- Ba2FeTaO6 in #123, +3% biaxial (001) strain at constant perpendicular cell length: DFT-PBE (remark: not the ground state) theoretical band gap Eg 0.00 eV
- L12 TiPd3 in Pm-3m: DFT-PBEsol (remark: doubtful) DOS within ~0.2 eV of EF 0.323 states/eV per atom
- ZrTi3Si2Ge2 in #6: revPBE DOS within ~0.2 eV of EF 0.319 states/eV per atom
- Ga8Te3Se3S2 in #8, uniaxial strain ∥ [010]: +4.5%, transverse dimensions constant: HSE06@PBE theoretical smallest direct gap 0.876 eV
- Ta2O5 in #59: DFT-PBE maximum first-shell bond length around tantalum 2.223 Å
- In2GaAlO6 in R3: DFT (LDA) electron band mass 0.23 m_0
- TiCu in #12: EAM (force field) (remark: doubtful: it relaxed to a cell whose proportions differ from the given one's by over 8%) polycrystalline shear modulus in the Voigt-Reuss-Hill approximation 31.13 GPa, VRH-averaged elastic modulus E 84.97 GPa, Hill-averaged Poisson ratio 0.365, isotropic aggregate VP 4.914 km/s, polycrystalline transverse sound velocity 2.267 km/s, θD^el 306.5 K [measured: Cu0.5Ti0.5 (alloy, amorphous): Debye temperature = 326 K (calorimetric, melt-spun ribbon, from low-temperature T^3 term, pulse calorimetry); TiCu (amorphous): Poisson's ratio = 0.36 (293 K); TiCu (amorphous): Young's modulus = 98.1 GPa]
- CrCdTe2 in #160, using the CrMnTe2 cell parameters: DFT-PBEsol total magnetic moment per atom 1.00 μ_B/atom
- MgZnAsCl in #156, at a pressure of 1.5 GPa: DFT-r2SCAN volumetric strain -11.79 %
- Mn2Fe3CoNi4 in P4mm: MACE-MPA-0 (machine-learned potential) heat of formation -0.02 eV atom⁻¹
- natrite (Na2CO3), (010)-plane biaxial strain: +3%: PET-OMAD-S+D3(BJ) (machine-learned potential) cell volume per atom 11.5 Å³/atom [measured: unstrained Na2CO3 (C2/m): volume = 11.39 Å³/atom (110 K, diffraction)]
- V3Ni2Ge in #227: DFT-PBE total magnetic moment per atom 0.60 μ_B/atom
- YNi2Ga3 in #191: DFT-PBE highest spin magnetic moment among all atomic sites 0.000 Bohr magnetons
- cubic ZrO2 in Fm-3m: GW (G0W0@LDA) theoretical band gap Eg 5.04 eV [measured: band gap = 5.8 eV (cubic fluorite, indirect)]
- ZrNb7 in #10, (100)-plane biaxial strain: -0.75%: SevenNet-0 (machine-learned potential) cell volume per atom 18.7 Å³/atom
- MoGeHf in #107: MACE-MPA-0 (machine-learned potential) polycrystalline shear modulus in the Voigt-Reuss-Hill approximation 69.13 GPa, VRH-averaged elastic modulus E 183.3 GPa, elastic tensor component C11 262.9 GPa, elastic tensor component C12 149.6 GPa, elastic tensor component C13 136.9 GPa, elastic tensor component C33 218.0 GPa